Simulation summary

crystal & symmetry & system & measured & method & remark & result \\
\hline
Sn2Si3C4Ge & Cm & (001) biaxial strain, ε_∥ = +3%, ε_⊥ = 0 & - & r2SCAN & - & mean distance to the closest neighbouring atom 2.046 Å \\
Ti2SSe3 & - & sheet, +1.5% in-plane uniaxial strain perpendicular to the shortest lattice vector, other dimensions fixed & - & GFN1-xTB (tight binding) & - & DOS within ~0.2 eV of E_F 0.399 states/eV per atom; energy relative to the unstrained structure 0.786 meV per atom; uniaxial stress as force per unit width (positive for tension) 0.535 N/m \\
TiWO5 & I4mm & 1.5 GPa & - & PW91 & - & theoretical minimum direct energy gap 0.783 eV \\
infinite-layer CaFeO2 & P4/mmm & - & - & PBE & - & net magnetic moment μ 0.8 μB/atom \\
NbWS4 & - & sheet & - & WC & - & formation enthalpy -1.0 eV per atom \\
RuRhCo2Al4 & Pmm2 & -0.8% uniaxial strain along [010] & - & PBEsol & - & first-shell Rh bond distance (max.) 2.962 Å; average Poisson strain 0.202 % \\
TaNbO5 & Pmc21 & -1.5% uniaxial strain along [100] & - & HSE06@PBE & - & theoretical minimum direct energy gap 3.832 eV \\
BaSrZr2O6 & Amm2 & - & - & PBE & doubtful: it includes the strain energy of another functional's geometry & formation enthalpy -3.3 eV per atom \\
SiGe & Pmm2 & - & - & PBE & - & a-axis lattice constant 3.964 Å; b lattice parameter 7.921 Å; c-axis length 5.585 Å; mass per unit volume 3.815 g cm⁻³; mean distance to the closest neighbouring atom 2.399 Å; d_min(Ge–first shell) 2.411 Å \\
Fe3Co2Mn & P4/mmm & - & - & PBE & - & net magnetic moment μ 2.0 μB/atom \\
geikielite (magnesium titanate) & R-3 & - & volume = 10.25 Å³/atom (diffraction) & r2SCAN & - & volume 10 Å³ per atom \\
rhodium (Rh) & Fm-3m & - & C44 = 184 GPa (fcc, 300 K), Poisson's ratio = 0.27, longitudinal speed of sound = 6190 m/s, or 6.19 km/s, transverse speed of sound = 3470 m/s, Debye temperature = 480 K (0 K) & PBEsol & - & C44 211.9 GPa; Poisson's ratio (Voigt–Reuss–Hill average) 0.255; speed of sound (longitudinal, polycrystalline) 6.462 km s⁻¹; v_t (polycrystal) 3.706 km s⁻¹; Debye temperature Θ_D from the average sound velocity 515.4 K \\
SnSi2CGe2 & Imm2 & +3% shear strain between [001] and [100] & - & WC & - & DOS within ~0.2 eV of E_F 0.219 states/eV per atom; energy relative to the unstrained structure 2.330 meV per atom; stress in shear 1.369 GPa \\
In3P2Sb & I-4m2 & - & In3P2Sb (alloy, F-43m): highest zone-centre phonon = 295 cm⁻¹ (film, room-temperature Raman scattering) & PBEsol & without LO-TO splitting & highest-frequency Γ mode without LO–TO splitting 299 cm⁻¹ \\
BiSb3SeTe5 & - & sheet & - & HSEsol & - & theoretical minimum direct energy gap 1.210 eV \\
312 MAX phase Ti3C2Ge & - & under biaxial strain of -1.6% in the (0001) plane & unstrained Ti3C2Ge (P63/mmc): a = 3.07, c = 17.76 Å, density = 5.55 g/cm³ & PBEsol & - & a-axis lattice constant 3.018 Å; c-axis length 17.88 Å; mass per unit volume 5.656 g cm⁻³; mean distance to the closest neighbouring atom 2.188 Å; d_min(Ge–first shell) 2.724 Å; first-shell Ge bond distance (max.) 3.018 Å \\
Li4Au2AlPb & R3m & - & - & PBE & - & mass per unit volume 8.034 g cm⁻³; mean distance to the closest neighbouring atom 2.688 Å; a-axis lattice constant 4.525 Å; c-axis length 22.93 Å; average distance from the Al site to its 8 nearest neighbors 2.724 Å \\
wurtzite gallium phosphide & - & under uniaxial strain of +1.2% in the [11-20] direction & - & GFN1-xTB (tight binding) & - & energy relative to the unstrained structure 1.002 meV per atom; uniaxial normal stress (compression negative) 1.201 GPa \\
Li2PbSn & P4/mmm & -1.5% uniaxial strain along [110] & - & PBE & - & average Poisson strain 0.469 % \\
La2TaNbO8 & P2 & under uniaxial strain of +0.5% in the [001] direction & - & PBE0 & - & theoretical energy band gap 5.8 eV \\
BaSe & Fm-3m & on the lattice of BaTe & unstrained BaSe (rock-salt, Fm-3m): bulk modulus = 36 GPa & PET-OMat-S (machine-learned potential) & - & bulk modulus K 14 GPa \\
Mn3Co6Ga2Ge & P-3m1 & under uniaxial strain of -1.5% in the [11-20] direction & - & PBE & doubtful & DOS within ~0.4 eV of E_F 0.529 states/eV per atom; DOS spin polarization near E_F 63.05 %; energy relative to the unstrained structure 2.084 meV per atom \\
Sc2CoSiN4 & P-6m2 & - & - & PBE & - & mass per unit volume 4.159 g cm⁻³; mean distance to the closest neighbouring atom 1.939 Å; a-axis lattice constant 3.269 Å; c-axis length 10.05 Å; average distance from the Co site to its 3 nearest neighbors 1.887 Å \\
TiSiC2 & P3m1 & on the lattice of HfSiC2 & - & LDA & - & theoretical energy band gap 0.9 eV \\
TlInS3 & R3m & -1% biaxial strain in the (0001) plane & - & MACE-MPA-0+D3(BJ) (machine-learned potential) & - & energy relative to the unstrained structure 1.691 meV per atom; mean in-plane normal stress in the tension-positive convention -1.243 GPa \\
TiMo3S8 & P-6m2 & - & - & r2SCAN+rVV10 & doubtful: the average over energy may be far from the value at the Fermi level itself, and can even change the other way & DOS within ~0.4 eV of E_F 0.115 states/eV per atom \\
fluorite-type Al2Cu & - & under biaxial strain of -2% in the (001) plane & unstrained Al2Cu (I4/mcm): volume = 14.96 Å³/atom (diffraction) & PBEsol & - & volume 15 Å³ per atom \\
α-tungsten & - & - & band gap = 0 eV (a metal, no gap) & TPSS & - & theoretical energy band gap 0.0 eV \\
sodium bismuth titanate (NaBiTi2O6) & P4mm & under biaxial strain of +0.5% in the (001) plane & - & PW91 & - & volume 13 Å³ per atom \\
Zn4TeSe3 & P-43m & - & - & r2SCAN+D3(BJ) & without LO-TO splitting & highest-frequency Γ mode without LO–TO splitting 207 cm⁻¹ \\
stannite Cu2MnSnS4 & I-42m & +3% biaxial strain in the (110) plane, other dimensions held & unstrained Cu2MnSnS4 (I-42m): ordered moment = 4.28 μB (single crystal, for Mn, 2 K, single-crystal neutron diffraction) & PBEsol & - & DOS within ~0.2 eV of E_F 0.128 states/eV per atom; DOS spin polarization near E_F 18.88 %; maximum local spin moment 4.099 μB; mean in-plane normal stress in the tension-positive convention 4.502 GPa \\
B11 TiCu & - & 3 GPa & TiCu (P4/nmm) at ambient pressure: volume = 14.22 Å³/atom (diffraction) & PET-MAD-S 1.6 (machine-learned potential) & - & volume 14 Å³ per atom \\